First-principles data

When PdCrO2 [C2/m] (-3% uniaxial strain along [010]) is calculated with PBE, the largest local spin magnetic moment μ_spin is 2.613 Bohr magnetons, the strain-induced change in total energy is 7.600 meV atom⁻¹ and the uniaxial stress (tension positive) is -6.939 GPa. In experiments on unstrained PdCrO2 (delafossite, R-3m), the ordered moment is 2.2 μB (single crystal, for Cr, 2 K, single-crystal neutron diffraction).
We ran RPBE+D3 on BeCe2As2Te [P-6m2] (at 1.5 GPa) and found that its largest local spin magnetic moment μ_spin is 0.902 Bohr magnetons.
We ran PBE on CoAu2Ag [I4/mmm] and found that its largest local spin magnetic moment μ_spin is 1.870 Bohr magnetons.
When Sr2LuV3O8 [P4mm] is calculated with PBE+U, the largest local spin magnetic moment μ_spin is 1.870 Bohr magnetons.
We ran LAK on Bi2FeAlO6 [R3] (+2% biaxial strain in the (0001) plane) (remark: not the ground state) and found that its largest local spin magnetic moment μ_spin is 4.130 Bohr magnetons.
When KCoZn3F9 [Cc] is calculated with r2SCAN, the largest local spin magnetic moment μ_spin is 2.770 Bohr magnetons.
When K2Nb4Cr2O13 [C2/m] is calculated with PBE+U, the largest local spin magnetic moment μ_spin is 3.700 Bohr magnetons.
When MgMnNi2Cu2 [Cmc21] is calculated with PBE, the largest local spin magnetic moment μ_spin is 3.790 Bohr magnetons.
We ran PBE on Ca2TiMnO6 [Fm-3m] (on the lattice of Sr2TiMnO6) and found that its largest local spin magnetic moment μ_spin is 2.683 Bohr magnetons.
We ran PBE on SrFe4Pb2 [I4/mcm] and found that its largest local spin magnetic moment μ_spin is 2.470 Bohr magnetons.
When La2FeScO6 [P4/mmm] (at 10 GPa) is calculated with PBEsol (remark: doubtful), the largest local spin magnetic moment μ_spin is 2.149 Bohr magnetons.
We ran PBE+U on KMo2Mn2O10 [C2/m] and found that its largest local spin magnetic moment μ_spin is 3.810 Bohr magnetons.
We ran PBEsol on HfVTi2O8 [Cmmm] (on the lattice of HfNbTi2O8) and found that its largest local spin magnetic moment μ_spin is 0.884 Bohr magnetons.
When CrGeTe3 [R-3] is calculated with LDA, the largest local spin magnetic moment μ_spin is 2.811 Bohr magnetons. As measured, it has an ordered moment of 3 μB (layered van der Waals crystal, ferromagnetic, single crystal, for Cr, 10 K, magnetization).
We ran PBE on MgCoNi [Amm2] and found that its largest local spin magnetic moment μ_spin is 1.420 Bohr magnetons.
When CoCdCr4O8 [F-43m] (on the lattice of CoZnCr4O8) is calculated with r2SCAN, the largest local spin magnetic moment μ_spin is 2.904 Bohr magnetons.
When NiO [R-3m] is calculated with LDA, the largest local spin magnetic moment μ_spin is 1.199 Bohr magnetons. In experiments on it, the ordered moment is 1.94 μB (for Ni, 2 K, neutron powder diffraction).
When LiFePO4 [I-4] is calculated with LDA+U, the largest local spin magnetic moment μ_spin is 3.542 Bohr magnetons. As measured, LiFePO4 (Pnma) has an ordered moment of 4.09 μB (for Fe).
We ran PBE+U on BaMn6CoO12 [R-3] and found that its largest local spin magnetic moment μ_spin is 3.970 Bohr magnetons.
We ran HSE06 on Cs2VCl3Br3 [R3m] (at 3 GPa) and found that its largest local spin magnetic moment μ_spin is 1.092 Bohr magnetons.
When Ti3ReS8 [P-6m2] (at 0.5 GPa) is calculated with PBE, the largest local spin magnetic moment μ_spin is 0.003 Bohr magnetons.
We ran PBE on Co4W4Si7 [I4/mmm] and found that its largest local spin magnetic moment μ_spin is 0.000 Bohr magnetons.
We ran PBE on EuCaMn4P4 [P2/m] (-0.8% biaxial strain in the (001) plane) and found that its largest local spin magnetic moment μ_spin is 6.418 Bohr magnetons, its strain-induced change in total energy is 1.535 meV atom⁻¹ and its direction-averaged in-plane stress σip (positive for tension) is -1.635 GPa.
When NbW3CrN5 [P3m1] (-0.5% biaxial strain in the (0001) plane) is calculated with PBEsol (remark: doubtful), the largest local spin magnetic moment μ_spin is 0.526 Bohr magnetons.